Calculated properties

Calculations on the (11-20) surface of LiNiOS (R3m) (4.6 Å film) with PBEsol yield a vacuum work function of 4.8 eV. Calculations on the (101) surface of In (I4/mmm) (13.8 Å film) with PBEsol yield a density of electronic states g(E) within roughly 0.2 eV on either side of the Fermi level of 0.533 states/eV per atom. Calculations on ordered Cd<sub>0.75</sub>Mg<sub>0.25</sub>Se (R-3m, #166) with r²SCAN yield a lattice parameter a of 3.985 Å and a lattice parameter c of 39.08 Å. With HSE06, we obtain for a neutral Se-on-Mo antisite (next to 6 Se) in MoSeTe (P-6m2, #187) (24-atom supercell) a calculated largest energy gap near the Fermi level of 0.487 eV, a calculated highest occupied to lowest unoccupied eigenvalue gap of 0.247 eV and a largest atomic spin magnetic moment of 0.017 μ_B. With PBE, we obtain for FeSi-type osmium monosilicide(001) (P2<sub>1</sub>3, #198) (t<sub>film</sub> = 9.5 Å) (remark: doubtful: it includes the strain energy of another functional's geometry) a surface formation energy of 2.7 J m⁻². Calculations on hexagonal palladium silicide(10-10) (t<sub>film</sub> = 5.7 Å) with PBE yield a vacuum work function of 4.7 eV. Experimentally, Pd2Si (P-62m) has a work function of 5.1 eV (approximate mid-value of reported values). With PBE, we obtain for L12 ScIr<sub>3</sub>(111) (t<sub>film</sub> = 4.5 Å) (remark: doubtful: it includes the strain energy of another functional's geometry) a surface formation energy of 2.2 J m⁻². Calculations on Ta<sub>3</sub>Nb<sub>4</sub>W (Pmmm, #47) with r²SCAN yield an average bond length from Nb to its 8 closest atoms of 2.849 Å. With LDA, we obtain for Al substituting for In in InBP2 (R3m) (1 in 7) a density of electronic states g(E) within roughly 0.4 eV on either side of the Fermi level of 0.098 states/eV per atom. With PBEsol, we obtain for ferroelectric orthorhombic hafnium oxide a ΔH<sub>f</sub> of -3.5 eV atom⁻¹. In experiments on HfO2 (phase not stated), the formation enthalpy is -1140 kJ/mol (298 K). Calculations on LaBC (I4mm) with PBEsol yield an atomic volume of 18 Å3/atom. Calculations on a Sn-for-Ga substitution in ordered Ga<sub>0.5</sub>Al<sub>0.5</sub>N (R3m, #160) (1 in every 7 substituted) with PBEsol+D3(BJ) yield a calculated largest energy gap near the Fermi level of 2.066 eV and a calculated highest occupied to lowest unoccupied eigenvalue gap of 0.000 eV. With revPBE, we obtain for TaTiSi<sub>2</sub> (Cmmm, #65) (remark: doubtful) a mean magnitude of the group velocity on the Fermi surface of 4.441 10⁵ m/s. With LDA, we obtain for a neutral Ga-on-Al antisite (site 3 of 5) in GaAl5N6 (Cm) (36-atom cell, from the pure elements) (remark: doubtful: it includes the strain energy of another functional's geometry) an E<sub>form</sub> of 1.8 eV. Calculations on a neutral vacant S site (next to 3 Nb) in NbMoSe<sub>2</sub>S<sub>2</sub> (P3m1, #156) (24-atom supercell) with PBE+D3(BJ) yield a density of electronic states g(E) within roughly 0.4 eV on either side of the Fermi level of 0.305 states/eV per atom. With PET-MAD-S 1.6 (machine-learned potential), we obtain for ordered W<sub>0.5</sub>Mo<sub>0.5</sub> (Cmmm, #65) a ΔH<sub>f</sub> of 0.0 eV atom⁻¹. Calculations on rhombohedral graphite (carbon) with LDA yield an atomic volume of 8 Å3/atom. Experiment gives it a volume of 8.74 Å³/atom (diffraction). Calculations on PtZnGa<sub>2</sub>Al<sub>2</sub> (R3m, #160) with SevenNet-l3i5 (machine-learned potential) yield a K<sub>0</sub> of 86 GPa. With PBE, we obtain for a Cu-for-Zn substitution in ordered Mg<sub>0.5</sub>Zn<sub>0.5</sub>O (Pmn2<sub>1</sub>, #31) (1 in every 8 substituted) a calculated largest energy gap near the Fermi level of 1.079 eV and a calculated highest occupied to lowest unoccupied eigenvalue gap of 0.000 eV. As measured, Mg0.5Zn0.5O (alloy) has a band gap of 4.5 eV (film). With HSE06@PBE, we obtain for a sheet of Ge4SSeTe2 (Pm) (1 layer) a calculated band gap of 1.2 eV. With PBE, we obtain for antifluorite sodium selenide an atomic volume of 27 Å3/atom. In experiments on it, the volume is 26.31 Å³/atom (diffraction). With optB88-vdW, we obtain for YScInN<sub>3</sub>(010) (Imm2, #44) (t<sub>film</sub> = 9.4 Å) a calculated smallest direct gap of 1.449 eV. With r²SCAN, we obtain for a neutral Co-on-Ti antisite in TiNbCo<sub>4</sub> (F-43m, #216) (24-atom cell, chemical potentials of the pure elements) (remark: doubtful: it includes the strain energy of another functional's geometry) an E<sub>form</sub> of 0.6 eV. Calculations on ZrMoN<sub>2</sub>(11-20) (P-6m2, #187) (t<sub>film</sub> = 5.9 Å) with PET-OMAD-S (machine-learned potential) yield a surface formation energy of 2.3 J m⁻². Calculations on zinc-blende tin carbide(110) (9.0 Å film with H-terminated surfaces) with PBE yield a nucleus-to-nucleus film thickness excluding hydrogen atoms of 7.165 Å and a d<sub>min</sub> (non-H atoms only) of 2.174 Å. Calculations on ferroelectric lithium tantalate (R3c, #161) with PBEsol yield a lattice parameter a of 5.144 Å and a lattice parameter c of 13.78 Å. In the lab, it shows a = 5.155, c = 13.784 Å (undoped, melt Li/Ta 0.951, powder X-ray diffraction). With r2SCAN+D3(BJ), we obtain for an isolated sheet of 2H-WSSe (P6<sub>3</sub>mc, #186) (layer count 3) an average electron effective mass of 0.33 m0. Calculations on a neutral vacant Si site (10-fold site) in pentatantalum trisilicide (Fmmm, #69) (32-atom simulation cell, Si-rich chemical potentials) with MACE-MPA-0 (machine-learned potential) yield an E<sub>form</sub> of 4.2 eV. Calculations on Ru<sub>2</sub>GaBi(001) (P2<sub>1</sub>, #4) (t<sub>film</sub> = 10.1 Å) with PBE yield a density of electronic states g(E) within roughly 0.2 eV on either side of the Fermi level of 1.025 states/eV per atom. With mBJ, we obtain for ordered Sn<sub>0.25</sub>Si<sub>0.25</sub>Ge<sub>0.5</sub> (R3m, #160) a calculated highest occupied to lowest unoccupied eigenvalue gap of 0.000 eV. With PBE, we obtain for SnSi5 (P3m1) a lattice parameter a of 4.001 Å, a lattice parameter c of 9.848 Å, a crystallographic density D<sub>x</sub> of 3.151 g cm⁻³, a mean nearest-neighbour distance of 2.401 Å and a d<sub>min</sub> (non-H atoms only) of 2.353 Å. With PBE, we obtain for a Cu-for-Zn substitution in Cd<sub>2</sub>ZnTe<sub>3</sub> (I-4m2, #119) (1 in every 5 substituted) (remark: doubtful) a ΔE<sub>sub</sub> of 1.2 eV.